| crystal | space group | system | theory | remark | ω_max(Γ) [cm⁻¹] | experimental value |
|---|---|---|---|---|---|---|
| AuNaSe | P4/nmm | - | GGA-PBE | without LO-TO splitting | 157 | - |
| GeK2Na2Se4 | Fddd | - | SevenNet-l3i5+D3(BJ) (machine-learned potential) | without LO-TO splitting | 276 | - |
| TaSbO5 | Pm | -4.5% biaxial strain in the (001) plane | GGA-PBEsol | doubtful; without LO-TO splitting | 959 | - |
| CaAl2TiO6 | R32 | - | GGA-PBE | without LO-TO splitting | 784 | - |
| Hg3PbSe2Te2 | Cm | - | MACE-MPA-0 (machine-learned potential) | without LO-TO splitting | 128 | - |
| antifluorite Na2Se | Fm-3m | +1% uniaxial strain along [001] | GGA-PBE | without LO-TO splitting | 179 | - |
| FH2La | P6/mmm | under uniaxial strain of -3% in the [11-20] direction | r²SCAN | without LO-TO splitting | 1200 | - |
| CoO2Zn | P3m1 | - | rigid-ion Morse (force field) | not the ground state; without LO-TO splitting | 634 | - |
| BrClIn2 | P4/mmm | - | GGA-PBE | without LO-TO splitting | 126 | - |
| AlIn2O6Sc | P4/mmm | - | MACE-MPA-0 (machine-learned potential) | without LO-TO splitting | 742 | - |
| C2GeSn3 | P3m1 | - | PET-OMAD-S (machine-learned potential) | without LO-TO splitting | 564 | - |
| In3BP4 | P-43m | - | PBEsol+D3(BJ) | without LO-TO splitting | 580 | - |
| AlBa2O6Ta | P4/mmm | - | SevenNet-0+D3(BJ) (machine-learned potential) | without LO-TO splitting | 690 | - |
| S2TeTi2 | I41md | - | PET-OMat-S (machine-learned potential) | without LO-TO splitting | 370 | - |
| AsF6Li | R-3 | - | GGA-PBEsol | without LO-TO splitting | 665 | highest zone-centre phonon = 712 cm⁻¹ (powder, infrared absorption) |
| CdMgTe2 | P-4m2 | under uniaxial strain of -2.4% in the [001] direction | GGA-PBEsol | doubtful: the differences between the cells may be largely numerical noise or rounding; without LO-TO splitting | 263 | - |
| Fe3RuSi4 | R3 | -0.5% equibiaxial strain in (0001) | PET-OMat-S (machine-learned potential) | without LO-TO splitting | 457 | - |
| CoCu2 | P-3m1 | fixed PtCu2 cell | GGA-PBE | without LO-TO splitting | 193 | - |
| CrLi4MoO8 | Amm2 | - | MACE-MPA-0 (machine-learned potential) | without LO-TO splitting | 890 | - |
| LuGaAl2O6 | R3 | - | revPBE+D3(BJ) | without LO-TO splitting | 704 | - |
| Ru3Ir2NiCu2 | C222 | - | PET-OMat-S (machine-learned potential) | without LO-TO splitting | 240 | - |
| 2H-GeSi | - | - | PET-OMat-S (machine-learned potential) | without LO-TO splitting | 398 | Si0.5Ge0.5 (diamond-type random alloy, Fd-3m): highest zone-centre phonon = 490 cm⁻¹ (film, 300 K, Raman scattering) |
| B1 NdS | - | under uniaxial strain of -2.4% in the [001] direction | GGA-PBE | without LO-TO splitting | 273 | - |
| HfMoN | P3m1 | - | SevenNet-l3i5 (machine-learned potential) | without LO-TO splitting | 536 | - |